compound, symmetry, system, theory, remark, result, measured
chalcopyrite LiInS2, -, -, r2SCAN+rVV10, -, cell volume per atom 22 Å3/atom, LiInS2 (Pna21): volume = 22.43 Å³/atom (diffraction)
hafnium selenide (HfSe3), "P21/m, monoclinic", "scheme: MBD-FI, parts: layers", HSE06 without dispersion (on r2SCAN+D4's structures), -, HSE06 exfoliation energy without dispersion correction -0.7 meV Å⁻², -
intermetallic PtAg3, "Pm-3m, cubic", -, r²SCAN, -, rigidity modulus 36 GPa; elastic modulus 99 GPa, -
Na8Tl7Ni8ScF48, P312, -, HSE06, -, computed bandgap 4.0 eV, -
intermetallic Ca2Ni7, "R-3m, rhombohedral", -, r²SCAN, -, cell volume per atom 14 Å3/atom, -
strontium beryllium phosphide (SrBe2P2), "I4/mmm, tetragonal", -, HSE06, -, magnetic moment per atom 0.0 Bohr magnetons per atom, -
ZnB2C8N8, P-3m1, -, r2SCAN+rVV10, -, bulk elastic modulus 22 GPa, -
zirconium titanium carbide (ZrTiC), "Imma, orthorhombic", "(110) surface, slab: large", the study of adsorption in BEEF-vdW (on RPBE's structures), -, BEEF-vdW error estimate for E_ads(H) 0.14 eV, -
Ag3CdF6, P21/c, -, r2SCAN+rVV10, -, formation energy per atom -1.6 eV per atom, -
intermetallic LuPtIn, "P-62m, hexagonal", -, r²SCAN, -, cell volume per atom 21 Å3/atom, -
lanthanum yttrium arsenide (La2YAs2), "P4/mbm, tetragonal", -, r²SCAN, -, equilibrium crystal shape (ECS) elongation 1.22; flatness of the Wulff construction 1; dominant facet family's share of the equilibrium crystal shape (ECS) area 32 %; area-averaged γ of the equilibrium crystal shape (ECS) 0.89 J/m²; E_f of a 5 nm nanoparticle -1.233 eV per atom; particle sphericity from the Wulff construction 0.95, -
Ga15Mo8SbO48, Fmm2, -, r2SCANh, -, cell volume per atom 10 Å3/atom, -
intermetallic MnFe6Ga6, "R-3m, rhombohedral", -, r²SCAN, -, density 7.55 g/cm³; ΔE vs. competing phases 211 meV atom⁻¹; E_coh 3.65 eV per atom; DOS at the Fermi level 0.36 per eV per atom, -
copper magnesium nickel oxide (CuMg24Ni7O32), "P4/mmm, tetragonal", -, r2SCAN+U, -, cell volume per atom 9 Å3/atom, -
Ca2AgSbO6, "P21/c, monoclinic", -, r2SCAN+rVV10, -, density 5.22 g/cm³; ΔE vs. competing phases 47 meV atom⁻¹; E_coh 4.77 eV per atom, -
rubidium copper palladium selenide (RbCuPdSe5), "P21/m, monoclinic", -, r²SCAN, -, magnetic moment per atom 0.0 Bohr magnetons per atom, -
HoCuTeS, "P3m1, trigonal", (11-20) surface, "HSE06, with the vacuum from r2SCAN+rVV10", 4f levels left out, HSE06 ionization potential of the most stable surface 4.65 eV; HSE06 electron affinity 3.03 eV, -
yttrium zirconium nitride (Y4ZrN5), "I4/m, tetragonal", v(N)^× defect, r²SCAN, -, ΔM_tot per vacancy 0.00 Bohr magnetons, -
Ag2BeSiS4, "I-4, tetragonal", -, HSE06+D3, -, magnetic moment per atom 0.0 Bohr magnetons per atom, -
BaGa2SiS6, "P1, triclinic", -, r²SCAN, -, minimum swap energy ΔE_swap over pairs of unlike atoms 0.29 eV, -
Hf5Ge3B, "P63/mcm, hexagonal", spin-unpolarized, r²SCAN, -, density 12.00 g/cm³; E_coh 6.32 eV per atom; DOS at the Fermi level 0.527 per eV per atom, -
erbium iron silicide (Er2Fe3Si5), "P4/mnc, tetragonal", -, r²SCAN, -, bulk elastic modulus 140 GPa, -
α-MgSO4, -, -, HSE06, -, computed bandgap 7.8 eV, -
ordered SiTe0.5S0.5, "Pmc21, orthorhombic", -, r2SCAN+D4, -, formation energy per atom 0.1 eV per atom, -
Hf2Mn3Ir, R-3m, (11-26) surface, r²SCAN, -, specific surface energy 2.3 J/m², -
CuMn2O5, C2/c, -, r2SCAN+U+rVV10, -, formation energy per atom -1.5 eV per atom, -
Fe2CuGe2, Pmma, compare: mixture, RPBE, -, V0 (RPBE) 13.84 Å3/atom; E_form (GGA-RPBE) -0.063 eV per atom; maximum atomic moment m_max at the RPBE level 1.76 Bohr magnetons, volume = 13.39 Å³/atom (diffraction)
intermetallic TaZn3, "Pm-3m, cubic", -, r²SCAN, -, density 10.66 g/cm³; ΔE vs. competing phases 14 meV atom⁻¹; E_coh 3.20 eV per atom; DOS at the Fermi level 0.29 per eV per atom, -
intermetallic TbNiGa4, "Cmcm, orthorhombic", "(100) surface, spin-unpolarized", r²SCAN, -, specific surface energy 1.2 J/m², -
AlZr6N4, P63/mmc, "neutral N vacancy, N-rich", r²SCAN, -, defect formation enthalpy ΔHf 3.7 eV, -
zirconium molybdenum oxide (ZrMoO4), "P2/c, monoclinic", -, HSE06, -, computed min. direct gap 1.66 eV, -
Zr2(CN2)N2, "P-3m1, trigonal", -, r2SCAN+rVV10, -, density 4.76 g/cm³; ΔE vs. competing phases -70 meV atom⁻¹; E_coh 6.88 eV per atom, -